Simulation summary

[TM] GaAlB2N4 (space group Cm): hole effective mass (harmonic mean over directions) = 0.811 mₑ
[PET-OMAD-S (machine-learned potential)] YIn (space group R-3m): volume per atom = 25.4 Å³ per atom; vs measured: YIn (Pm-3m): volume = 27.65 Å³/atom (diffraction)
[DFT (PBEsol)] ordered Cs0.5Na0.5ZnP (space group #164) (remark: doubtful): ⟨ε_∞⟩ = 9.068, polarization-averaged long-wavelength refractive index = 3.011
[revTPSS] AuPtMo2 (space group #65), in the Nb2PtAu lattice: density of electronic states g(E) within roughly 0.2 eV on either side of the Fermi level = 1.031 states/eV per atom, average v_F = 3.387 10⁵ m/s
[PET-OMat-S (machine-learned potential)] ordered NiSn1.25Ge0.75 (space group #215), +2.4% [001] uniaxial strain: volume per atom = 19.1 Å³ per atom
[HISS] Ta3W3Li4 (space group Amm2): volume per atom = 17.1 Å³ per atom
[hybrid DFT (HSE06)] Ir5Si (space group #65), in the Co5Si lattice: calculated band gap E_g = 0.00 eV
[DFT (r2SCAN)] AgIrTi4 (space group #123), pressurized to 2 GPa: volume per atom = 16.1 Å³ per atom